1. orthorhombic WMoIrRu (Pmmm): HISS D(E) averaged from about 0.2 eV below to about 0.2 eV above E_F 0.524 states/eV per atom, ⟨v_F⟩ 7.875 10⁵ m/s
2. rhombohedral Lu₂SiS (R3̄m), fixed Sc₂SiS cell: WC D(E) averaged from about 0.2 eV below to about 0.2 eV above E_F 0.317 states/eV per atom, ⟨v_F⟩ 4.434 10⁵ m/s
3. hcp Fe, ε_biax = +0.75% in the (112̄0) plane: HSE06 D(E) averaged from about 0.2 eV below to about 0.2 eV above E_F 0.808 states/eV per atom, ⟨v_F⟩ 5.328 10⁵ m/s, strain energy 1.615 meV per atom, mean in-plane stress σ_∥ (positive = tensile) 4.582 GPa
4. Rh5Al3 (Cmmm): r2SCAN D(E) averaged from about 0.2 eV below to about 0.2 eV above E_F 0.533 states/eV per atom
5. L12 VRh₃: vdW-DF3-opt2 D(E) averaged from about 0.2 eV below to about 0.2 eV above E_F 0.602 states/eV per atom, ⟨v_F⟩ 4.821 10⁵ m/s
6. L12 Ti3Al (Pm-3m): r2SCAN-L D(E) averaged from about 0.2 eV below to about 0.2 eV above E_F 1.025 states/eV per atom
7. Y3Zn2Al (P4/mmm): rev-vdW-DF2 D(E) averaged from about 0.2 eV below to about 0.2 eV above E_F 0.868 states/eV per atom
8. L12 Pt₃Ag, ε_[110] = +1%, uniaxial: optB88-vdW (remark: doubtful) D(E) averaged from about 0.2 eV below to about 0.2 eV above E_F 0.979 states/eV per atom
9. cubic Sr₃InO (Pm3̄m), ε_biax = +2% in the (001) plane: BEEF-vdW D(E) averaged from about 0.2 eV below to about 0.2 eV above E_F 0.851 states/eV per atom, strain energy 1.335 meV per atom, mean in-plane stress σ_∥ (positive = tensile) 0.515 GPa
10. tetragonal CaLaRu₂Sn₂ (P4mm), ε_biax = +3% in the (001) plane: HSE06 D(E) averaged from about 0.2 eV below to about 0.2 eV above E_F 0.425 states/eV per atom, strain energy 25.10 meV per atom, mean in-plane stress σ_∥ (positive = tensile) 5.347 GPa
11. tetragonal Nb₈Ag (I4/mmm), ε_biax = -1% in the (001) plane: r2SCAN+SOC D(E) averaged from about 0.2 eV below to about 0.2 eV above E_F 0.924 states/eV per atom
12. gamma′-Ni3Al (Pm-3m), +2% uniaxial strain along [001], other dimensions held: r2SCAN D(E) averaged from about 0.2 eV below to about 0.2 eV above E_F 0.567 states/eV per atom, ⟨v_F⟩ 3.097 10⁵ m/s, degree of spin polarisation around E_F -62.48 %, largest single-site spin moment (m_max) 0.355 μ_B, strain energy 3.682 meV per atom, uniaxial stress (tension positive) 5.266 GPa [measured: unstrained Ni3Al (cubic Cu3Au type (L1_2), Pm-3m): ordered moment 0.075 μB (for Ni, magnetisation)]
13. rhombohedral Zr₆CSb (R3̄), fixed Ti₆CSb cell: r2SCAN D(E) averaged from about 0.2 eV below to about 0.2 eV above E_F 0.729 states/eV per atom
14. orthorhombic NbIr₂ (Cmcm): HSE06 D(E) averaged from about 0.2 eV below to about 0.2 eV above E_F 0.491 states/eV per atom
15. cubic HfV₃C₄ (Pm3̄m): PBEsol D(E) averaged from about 0.2 eV below to about 0.2 eV above E_F 0.531 states/eV per atom, Hill-averaged shear modulus G_H 203.6 GPa, E_Hill 495.6 GPa, single-crystal elastic constant C11 622.6 GPa, single-crystal elastic constant C12 126.6 GPa, single-crystal elastic constant C44 178.4 GPa
16. Hf2AlSi2 (Immm), +1.6% biaxial strain in the (010) plane, other dimensions held: PBEsol D(E) averaged from about 0.2 eV below to about 0.2 eV above E_F 0.419 states/eV per atom, strain energy 9.195 meV per atom, mean in-plane stress σ_∥ (positive = tensile) 5.384 GPa
17. V4N3 (I4/mmm): HSE06 D(E) averaged from about 0.2 eV below to about 0.2 eV above E_F 0.265 states/eV per atom
18. monoclinic V₂Al₃ (C2/m), ε_[001] = -2%, uniaxial: PBEsol D(E) averaged from about 0.2 eV below to about 0.2 eV above E_F 0.398 states/eV per atom, strain energy 3.159 meV per atom, uniaxial stress (tension positive) -3.415 GPa
19. tetragonal PtTiCuAl (P4₂/mmc): HSE06 D(E) averaged from about 0.2 eV below to about 0.2 eV above E_F 0.340 states/eV per atom, degree of spin polarisation around E_F 6.39 %, largest single-site spin moment (m_max) 0.831 μ_B
20. TaW3Mo4 (Pmmm), -1.5% biaxial strain in the (100) plane: HISS D(E) averaged from about 0.2 eV below to about 0.2 eV above E_F 0.366 states/eV per atom, mean in-plane stress σ_∥ (positive = tensile) -10.03 GPa
21. tetragonal SrLa₂AlC (P4/mmm): r2SCAN D(E) averaged from about 0.2 eV below to about 0.2 eV above E_F 1.115 states/eV per atom, Drude ħω_p (rms average over x, y and z) 3.126 eV, basal-plane Drude plasma energy ħω_p 3.281 eV, c-axis unscreened plasma energy 2.792 eV, ⟨ρλ⟩ (orientational average) 16.77 10⁻¹⁶ Ω m², product of resistivity and electron mean free path in the ab plane 15.92 10⁻¹⁶ Ω m²
22. trigonal Ti₂PtAl₃ (P3m1): LDA D(E) averaged from about 0.2 eV below to about 0.2 eV above E_F 0.643 states/eV per atom
23. rhombohedral NbV₂C₂ (R3̄m): r2SCAN-L D(E) averaged from about 0.2 eV below to about 0.2 eV above E_F 0.534 states/eV per atom
24. B20 PtAl (P213), +0.8% biaxial strain in the (111) plane: PBEsol+SOC D(E) averaged from about 0.2 eV below to about 0.2 eV above E_F 0.212 states/eV per atom
25. Hf2InC (R-3m): HSE06 D(E) averaged from about 0.2 eV below to about 0.2 eV above E_F 0.206 states/eV per atom, ⟨v_F⟩ 7.707 10⁵ m/s
26. trigonal La₂YO₃ (P3̄m1): WC D(E) averaged from about 0.2 eV below to about 0.2 eV above E_F 0.479 states/eV per atom
27. orthorhombic Ir₂Ru (Immm): r2SCAN D(E) averaged from about 0.2 eV below to about 0.2 eV above E_F 0.837 states/eV per atom, ⟨v_F⟩ 6.208 10⁵ m/s, Drude ħω_p (rms average over x, y and z) 9.220 eV, ⟨ρλ⟩ (orientational average) 4.528 10⁻¹⁶ Ω m²
28. Mo3Ru (P2/m), on the lattice of Mo3Ag: AM05 D(E) averaged from about 0.2 eV below to about 0.2 eV above E_F 1.241 states/eV per atom, ⟨v_F⟩ 3.593 10⁵ m/s
29. tetragonal Pt₂Cu₅Ni (I4/mmm), ε_biax = -1% in the (100) plane: HSE06 (remark: doubtful: the average over energy may be far from the value at the Fermi level itself, and can even change the other way) D(E) averaged from about 0.2 eV below to about 0.2 eV above E_F 0.356 states/eV per atom
30. tetragonal ScPt₅S (P4/mmm): LDA D(E) averaged from about 0.2 eV below to about 0.2 eV above E_F 0.406 states/eV per atom
31. rhombohedral TiTeH₂ (R3̄m), fixed HfTeH₂ cell: rVV10 D(E) averaged from about 0.2 eV below to about 0.2 eV above E_F 0.192 states/eV per atom
32. tetragonal Mn₂FeAl₃ (P4/mmm), applied [001]–[110] shear of +2.25%: optB86b-vdW D(E) averaged from about 0.2 eV below to about 0.2 eV above E_F 0.729 states/eV per atom, degree of spin polarisation around E_F -44.23 %, largest single-site spin moment (m_max) 2.004 μ_B